Computed values

Pd4Au3Ag [C2/m, no. 12]
functional: PBE
a-axis length: 12.50 Å
unit cell dimension b: 2.854 Å
length of lattice vector c: 9.443 Å
density: 14.11 g/cm^3
average nearest-neighbor distance: 2.847 Å
β angle of the conventional unit cell: 128.2 °

Pb9TiO11 [P4]
functional: PBE+D3(BJ)
a-axis length: 9.079 Å
length of lattice vector c: 4.698 Å
density: 8.956 g/cm^3
average nearest-neighbor distance: 2.210 Å
distance from lead to the closest atom in its first coordination shell: 2.314 Å
longest Pb bond length in the first coordination shell: 2.432 Å

ZrTi2VC4 [Pmmm, no. 47]
functional: PBE
a-axis length: 3.098 Å
unit cell dimension b: 4.411 Å
length of lattice vector c: 6.213 Å
density: 5.593 g/cm^3
average nearest-neighbor distance: 2.153 Å
distance from titanium to the closest atom in its first coordination shell: 2.161 Å

Ga7AlN8 [Cm, no. 8]
functional: PBE
a-axis length: 10.44 Å
unit cell dimension b: 6.413 Å
length of lattice vector c: 5.554 Å
density: 5.601 g/cm^3
average nearest-neighbor distance: 1.946 Å
β angle of the conventional unit cell: 90.01 °

Ti4CrN5 [R-3m, no. 166]
functional: PBE
a-axis length: 3.003 Å
length of lattice vector c: 36.20 Å
density: 5.522 g/cm^3
average nearest-neighbor distance: 2.107 Å
distance from titanium to the closest atom in its first coordination shell: 2.118 Å
longest Ti bond length in the first coordination shell: 2.129 Å

VRuO4 [Cmmm, no. 65], ε_biax = -1% in the (001) plane
functional: PBE
a-axis length: 6.513 Å
unit cell dimension b: 6.607 Å
length of lattice vector c: 2.826 Å
density: 5.898 g/cm^3
average nearest-neighbor distance: 1.912 Å
distance from vanadium to the closest atom in its first coordination shell: 1.894 Å

GaAlAs2 [P3m1, no. 156]
functional: PBEsol
a-axis length: 4.000 Å
length of lattice vector c: 13.16 Å
density: 4.490 g/cm^3
average nearest-neighbor distance: 2.453 Å

MgAl2CGe [P3m1, no. 156], under 3 GPa pressure
functional: r2SCAN
a-axis length: 3.715 Å
length of lattice vector c: 6.209 Å
density: 3.646 g/cm^3
average nearest-neighbor distance: 2.259 Å
distance from carbon to the closest atom in its first coordination shell: 2.052 Å
longest C bond length in the first coordination shell: 2.172 Å

Ag3In3SnSb [Pm, no. 6], ε_biax = -2.4% in the (010) plane
functional: r2SCAN
a-axis length: 5.530 Å
unit cell dimension b: 4.698 Å
length of lattice vector c: 7.261 Å
density: 7.998 g/cm^3
average nearest-neighbor distance: 2.808 Å
distance from antimony to the closest atom in its first coordination shell: 2.774 Å

SnGeSe2 [Pmc21, no. 26], ε_biax = +1.5% in the (001) plane
functional: rev-vdW-DF2
a-axis length: 4.091 Å
unit cell dimension b: 4.514 Å
length of lattice vector c: 11.22 Å
density: 5.596 g/cm^3
average nearest-neighbor distance: 2.642 Å
distance from selenium to the closest atom in its first coordination shell: 2.554 Å

Cd2ZnS2Se [Imm2], +1% uniaxial strain along [100]
functional: PBEsol
a-axis length: 4.110 Å
unit cell dimension b: 12.16 Å
length of lattice vector c: 5.754 Å
density: 5.003 g/cm^3
average nearest-neighbor distance: 2.412 Å
distance from zinc to the closest atom in its first coordination shell: 2.319 Å

Mo [Im-3m], at 3 GPa
functional: PBEsol
a-axis length: 3.121 Å
density: 10.48 g/cm^3
average nearest-neighbor distance: 2.703 Å
distance from molybdenum to the closest atom in its first coordination shell: 2.703 Å
longest Mo bond length in the first coordination shell: 2.703 Å
volume strain εV: -1.039 %
observed: Mo (bcc, Im-3m) at ambient pressure: a = 3.148 Å (338 K, high purity), density 10.22 g/cm³ (293 K)

Ca2FeSi3 [P6/mmm, no. 191]
functional: PBE
a-axis length: 9.261 Å
length of lattice vector c: 4.206 Å

ScAlNb2O8 [C222, no. 21], ε_biax = +3.6% in the (010) plane
functional: r2SCAN
a-axis length: 5.666 Å
unit cell dimension b: 9.446 Å
length of lattice vector c: 5.679 Å
density: 4.215 g/cm^3
average nearest-neighbor distance: 1.986 Å
distance from scandium to the closest atom in its first coordination shell: 2.085 Å

TaNb2B2 [P4/mbm], +1.5% biaxial strain in the (001) plane
functional: r2SCAN
a-axis length: 6.288 Å
length of lattice vector c: 3.275 Å
density: 9.962 g/cm^3
average nearest-neighbor distance: 2.257 Å
distance from tantalum to the closest atom in its first coordination shell: 2.563 Å
longest Ta bond length in the first coordination shell: 2.835 Å

vacancy-ordered double perovskite Cs2HfCl6
functional: PBEsol
a-axis length: 10.33 Å
density: 3.955 g/cm^3
average nearest-neighbor distance: 2.710 Å
distance from hafnium to the closest atom in its first coordination shell: 2.439 Å
longest Hf bond length in the first coordination shell: 2.439 Å
observed: a = 10.421 Å (300 K, powder X-ray diffraction), density 3.9 g/cm³ (single crystal)

TaSiC2 [P63mc, no. 186]
functional: PBE
a-axis length: 3.212 Å
length of lattice vector c: 11.13 Å
density: 7.782 g/cm^3
average nearest-neighbor distance: 1.969 Å

TiO2(B), ε_biax = -1.2% in the (010) plane
functional: PBEsol
a-axis length: 12.03 Å
unit cell dimension b: 3.770 Å
length of lattice vector c: 6.459 Å
density: 3.787 g/cm^3
average nearest-neighbor distance: 1.848 Å
distance from titanium to the closest atom in its first coordination shell: 1.761 Å
observed: TiO2 (C2/m): a = 12.197, b = 3.754, c = 6.535 Å (on the paper's own axes); unstrained TiO2 (TiO2(B), monoclinic, C2/m): density 3.73 g/cm³

Hf2ZrTiS8, free-standing 2D crystal
functional: PBE
a-axis length: 3.607 Å
unit cell dimension b: 12.48 Å
average nearest-neighbor distance: 2.510 Å
vertical distance between the top and bottom atoms: 2.970 Å

PtNi3GeSi3 [Pm, no. 6]
functional: PBEsol
a-axis length: 5.246 Å
unit cell dimension b: 3.445 Å
length of lattice vector c: 5.737 Å
density: 8.458 g/cm^3
average nearest-neighbor distance: 2.317 Å
β angle of the conventional unit cell: 90.37 °

Pd4GeSi [P-6m2, no. 187]
functional: PBE
a-axis length: 4.253 Å
length of lattice vector c: 5.704 Å
density: 9.782 g/cm^3
average nearest-neighbor distance: 2.573 Å
distance from silicon to the closest atom in its first coordination shell: 2.456 Å
longest Si bond length in the first coordination shell: 2.456 Å

La4NiGa12 [Im-3m, no. 229]
functional: PBE
a-axis length: 8.911 Å

Mn4CrO8 [C2/m, no. 12]
functional: PBE+U
a-axis length: 10.47 Å
unit cell dimension b: 5.836 Å
length of lattice vector c: 6.196 Å
β angle of the conventional unit cell: 123.5 °

Rb4K2Co2O5 [C2/m]
functional: PBE+U
a-axis length: 6.915 Å
unit cell dimension b: 11.97 Å
length of lattice vector c: 6.874 Å
β angle of the conventional unit cell: 91.20 °